crystal, symmetry, system, measured, functional, remark, result
ZrSn3C4, P-43m, +0.5% [001] uniaxial strain, -, RPBE, -, conduction-band effective mass 0.39 m0
Ba2SeS, P4/mmm, +2.4% isotropic strain within the (001) plane, -, B3PW91, -, calculated smallest direct gap 3.379 eV
ZrTi5N6, C2/m, -1.2% [010] uniaxial strain, -, DFT (r2SCAN), -, average DOS within approximately ±0.4 eV of the Fermi level 0.385 states/eV per atom
AuCo2Sn, P-6m2, AFM stacking of FM (10-10) layers, -, DFT (PBE), doubtful: it includes the strain energy of another functional's geometry, energy relative to the ferromagnetically initialized state 20.73 meV per Co atom
boron nitride (BN), F-43m, -, band gap = 6.4 eV (cubic), GW (G0W0@PBE), -, calculated bandgap 6.05 eV
NbN, P63mc, -, -, DFT (r2SCAN), -, average DOS within approximately ±0.2 eV of the Fermi level 0.253 states/eV per atom; Fermi velocity averaged over the Fermi surface 3.402 10⁵ m/s
Zr3TiO8, Amm2, -, -, PW91, doubtful: it includes the strain energy of another functional's geometry, formation enthalpy -3.49 eV/atom
TiMoN2, P-6, -0.8% biaxial strain in the (0001) plane, -, DFT (r2SCAN), -, strain component in the direction normal to (0001) 0.441 %
CdZn3O4, P3m1, -, -, DFT (PBE), -, volume per atom 13.5 Å³/atom
Sc2InAl2N5, R-3m, -, -, DFT (r2SCAN), without LO-TO splitting, highest optical phonon frequency at Γ 734 cm-1
molybdenum dioxide (MoO2), P4_2/mnm, in the unit cell of VO2, -, DFT (PBEsol), -, average DOS within approximately ±0.2 eV of the Fermi level 0.391 states/eV per atom
Sn3N4, I-43d, -, -, PW91, doubtful: the gap is so narrow that the bands may be inverted, hole effective mass m_h* harmonically averaged over directions 1.892 m0
In2YAl3N6, Cm, -, -, DFT (PBEsol), -, minimum distance from Y to its nearest neighbors 2.160 angstrom; longest Y–neighbour distance in the first coordination sphere 2.220 angstrom
SnGe2O6, C2, -1.2% isotropic strain within the (001) plane, -, DFT (PBE), -, strain energy per atom 1.049 meV per atom; direction-averaged in-plane stress σ_ip (positive for tension) -0.617 GPa
Hf4Se3S5, Cm, ordered Cm structure with 50% unlike-atom pairs, -, rev-vdW-DF2, doubtful: it includes the strain energy of another functional's geometry, formation enthalpy -1.66 eV/atom
Pt2SnTe6, P-3m1, -3% [1-100] uniaxial strain, -, PBE+D3(BJ)-ATM, -, volume per atom 26.0 Å³/atom
HfO2, Pbca, +0.8% biaxial strain in the (001) plane, unstrained HfO2 (Pbca): volume = 11.04 Å³/atom (diffraction), SevenNet-0 (machine-learned potential), -, volume per atom 11.8 Å³/atom
CsH, Pm-3m, -, -, DFT (PBEsol), -, static dielectric constant 13.7
Ge2BiSb3Te8, Pm, -, -, rev-vdW-DF2, -, minimum distance from Ge to its nearest neighbors 2.844 angstrom; longest Ge–neighbour distance in the first coordination sphere 2.874 angstrom
Sb4Se3Te3, P2/m, -, -, PET-OMAD-S+D3(BJ) (machine-learned potential), -, formation enthalpy -0.18 eV/atom
K2NaAsCl6, Fm-3m, under 4 GPa pressure, -, PBE+rVV10L, -, hole effective mass m_h* harmonically averaged over directions 2.002 m0
WMoN2, Pmm2, -, -, DFT (PBE), -, frequency of the lowest Γ-point optical mode (negative values denote imaginary frequencies) 97.30 cm-1
Mg3GeO4, Cmmm, -, -, PBE+D3(BJ), -, conduction-band effective mass 0.57 m0
CaZn3Te4, Amm2, -, -, DFT (PBE), -, conduction-band effective mass 0.12 m0
Al2AsSb, F-43m, -, -, WC, doubtful: it includes the strain energy of another functional's geometry, energy difference ΔE with respect to the P-4m2 ordered configuration 6.243 meV per atom
TaCoCu, Cmcm, "[001], [010] shear strain component = +4.5%", -, DFT (PBE), -, calculated bandgap 0.00 eV
ZrTa2Ge3, P-3m1, -, -, DFT (PBEsol), -, volume per atom 18.3 Å³/atom
monoclinic zirconium dioxide, -, "under biaxial strain of +1.6% in the (100) plane, other dimensions fixed", -, DFT (PBE), -, conduction-band effective mass 1.60 m0
Ru2MnO6, R-3m, -, -, PBE+U, -, volume per atom 10.7 Å³/atom
Bi4AsO4I, C2/m, +2.25% [100] uniaxial strain, -, DFT (PBEsol), -, volume per atom 19.8 Å³/atom
Pb3ZrPtO7, I4mm, -, -, DFT (PBE), -, calculated bandgap 0.00 eV
bismuth phosphate (BiPO4), Cmcm, +1.5% isotropic strain within the (010) plane, -, DFT (PBEsol), -, strain energy per atom 3.433 meV per atom; direction-averaged in-plane stress σ_ip (positive for tension) 2.839 GPa